DFT results

crystal	space group	system	theory	remark	result	experiment
FeRuSr2O6	C2/m	-0.5% [100] uniaxial strain	BEEF-vdW	doubtful: the result may owe much to the strain of another method's geometry	maximum local spin moment 3.718 Bohr magnetons	-
VBAsO	P4/nmm	-	hybrid DFT (HSE06)	-	maximum local spin moment 2.329 Bohr magnetons	-
BiMnRb	P4/nmm	-	BEEF-vdW	-	maximum local spin moment 4.097 Bohr magnetons	ordered moment = 4.24 μB (for Mn, at 4.2 K, by neutron diffraction, on a powder)
Mn2PbCl6	P-31m	-	DFT (r2SCAN)	-	maximum local spin moment 4.527 Bohr magnetons	-
V3SSe5	Cm	constrained to the Mo3SSe5 lattice	r2SCAN+D3(BJ)	-	maximum local spin moment 1.114 Bohr magnetons	-
VMoW2Te8	P3m1	-	rev-vdW-DF2	-	maximum local spin moment 0.855 Bohr magnetons	-
AlCuF5	Immm	-	TM	-	maximum local spin moment 0.801 Bohr magnetons	-
V5MgO12	C2	+2% [100] uniaxial strain	DFT (r2SCAN)	-	maximum local spin moment 1.747 Bohr magnetons; elastic strain energy 1.359 meV/atom; uniaxial normal stress (compression negative) 1.627 GPa	-